DFT results

1. rock-salt calcium oxide: TPSS volume 14 Å³/atom; vs experimental value: volume 13.95 Å³/atom (298 K, diffraction)
2. tetragonal barium titanate, (100) in-plane biaxial strain of +1.5%: PBEsol volume 13 Å³/atom; vs experimental value: unstrained BaTiO3 (P4mm): volume 12.85 Å³/atom (diffraction)
3. tetragonal AuCu$_2$ (I4/mmm), ε_[110] = -1%, uniaxial: PBE volume 14 Å³/atom
4. hexagonal Ti$_2$Ga (P6$_3$/mmc): PBEsol volume 16 Å³/atom; vs experimental value: volume 16.15 Å³/atom (diffraction)
5. hexagonal TlCN$_2$ (P6$_3$/mmc): PBEsol volume 16 Å³/atom
6. rhombohedral ordered Ge$_{0.125}$Si$_{0.875}$ (R3m): PBE volume 21 Å³/atom
7. NaAg2AsS4 (I-42m): LDA volume 22 Å³/atom
8. 4H-germanium (P6$_3$/mmc), (0001) in-plane biaxial strain of -1.5%: Tersoff (force field) volume 22 Å³/atom; vs experimental value: unstrained Ge (Fd-3m): volume 22.64 Å³/atom (298 K, diffraction)
9. tetragonal PbSrTi$_2$O$_6$ (P4/mmm): PBE volume 12 Å³/atom
10. cubic aluminum arsenide, (001) in-plane biaxial strain of -1.5%: PBE+D3(BJ) volume 22 Å³/atom; vs experimental value: unstrained AlAs (F-43m): volume 22.67 Å³/atom (diffraction)
11. trigonal Ge$_2$SbGaTe$_5$ (P3m1): LDA volume 27 Å³/atom
12. monoclinic Gd$_2$NiPtO$_6$ (P2$_1$/c): PBE+U volume 12 Å³/atom
13. tetragonal PbHgSTe (P4/mmm): PBEsol volume 27 Å³/atom
14. β-cristobalite silica (Fd$\bar{3}$m), ε_[111] = +1.2%, uniaxial: Vashishta (force field) volume 17 Å³/atom; vs experimental value: unstrained SiO2 (Fd-3m): volume 15.04 Å³/atom (diffraction)
15. Ni3B (Pnma), -2.4% uniaxial strain along [010]: PET-OMat-S (machine-learned potential) volume 9 Å³/atom; vs experimental value: unstrained Ni3B (Pnma): volume 9.48 Å³/atom (293 K, diffraction)
16. cubic BeY$_3$PS$_4$ (P$\bar{4}$3m): PET-MAD-S 1.6 (machine-learned potential) volume 23 Å³/atom